LaAs2 (Cc): theory against experiment

Volume: experiment: 24.90 Å³/atom (295 K, diffraction) | calculated: r²SCAN 25.57 Å³/atom; r2SCAN+rVV10 25.17 Å³/atom